Computed values

With HSE06, we obtain for KBa3Hf2TaO10 in P4/mmm a calculated band gap of 2.17 eV. Calculations on MgNiTi3SnO10 in P2/m with HSE06 yield a calculated band gap of 3.45 eV. Calculations on Mg3Zr2Bi3 in P6_3/mcm with HSE06 yield a calculated band gap of 0.00 eV. With HSE06, we obtain for Zn3Ge7P6 in I-43m a calculated band gap of 0.93 eV. Calculations on ZnAl3SnP5 in P1 with HSE06 yield a calculated band gap of 2.15 eV. With r²SCAN, we obtain for Ta4Au4C3 in R-3m a calculated band gap of 0.00 eV. Calculations on PbDyCuSe3 in Pnma with HSE06 (remark: 4f levels left out) yield a calculated band gap of 2.08 eV. Calculations on Ba2UO5 in Pnma with r²SCAN yield a calculated band gap of 2.24 eV. Calculations on ZrTaC2 in R-3m with r²SCAN yield a calculated band gap of 0.00 eV. With HSE06, we obtain for K2Sn3O7 in P-1 a calculated band gap of 4.10 eV. Calculations on VIO5 in P2_1 with r²SCAN+rVV10 yield a calculated band gap of 2.55 eV. With r²SCAN, we obtain for Mn2CoSn3 in Cmmm a calculated band gap of 0.00 eV. Calculations on Mg4Ti3O10 in P-1 with HSE06 yield a calculated band gap of 4.60 eV. Calculations on Rb3CrSe4 in Pnma with HSE06 yield a calculated band gap of 0.78 eV. With r²SCAN, we obtain for SmNi4Si in Cmmm (remark: 4f levels left out) a calculated band gap of 0.00 eV. With HSE06, we obtain for orthorhombic KCN in Pmmn a calculated band gap of 6.89 eV. With HSE06, we obtain for CuNiVO4 in Imma a calculated band gap of 1.69 eV. Calculations on SrCaTiGeO6 in I-4 with HSE06 yield a calculated band gap of 4.64 eV. Calculations on FeAlO3 in C2/m with r²SCAN+U yield a calculated band gap of 2.80 eV. Calculations on Pt5Cd3 in I4/mmm with r²SCAN yield a calculated band gap of 0.00 eV. Calculations on LiMg4SbTe3 in R3m with HSE06 yield a calculated band gap of 2.51 eV. Calculations on CsPdSe in P2_1/c with r²SCAN yield a calculated band gap of 0.32 eV. Calculations on In15CmTe8Se16 in Cm with r²SCAN+rVV10 yield a calculated band gap of 1.70 eV. In experiments on AgCl (Fm-3m), the band gap is 3.2 eV (298 K). Calculations on AgCl in P6_3/mmc with HSE06 yield a calculated band gap of 2.81 eV. Calculations on NaCa4Ag2Te6 in R-3m with r²SCAN yield a calculated band gap of 0.00 eV. With HSE06, we obtain for Sn7Nb12O44 in P-1 a calculated band gap of 4.20 eV. Calculations on Zr2InB3 in P-3m1 with r²SCAN yield a calculated band gap of 0.00 eV. Calculations on WMo2Se6 in Cmcm with HSE06 yield a calculated band gap of 1.58 eV. Calculations on ScHfO3F in P2_1/c with HSE06 yield a calculated band gap of 5.54 eV. Calculations on La2Zr2O7 in Fd-3m with r²SCAN+rVV10 yield a calculated band gap of 4.51 eV. When Hg0.2Cd0.8Te (alloy, F-43m) is measured, the band gap is 1.05 eV (300 K, optical transmission). With HSE06, we obtain for ordered Hg0.2Cd0.8Te in R3m a calculated band gap of 1.03 eV. With r²SCAN, we obtain for Ca2Ge3O8 in C2/m a calculated band gap of 3.89 eV.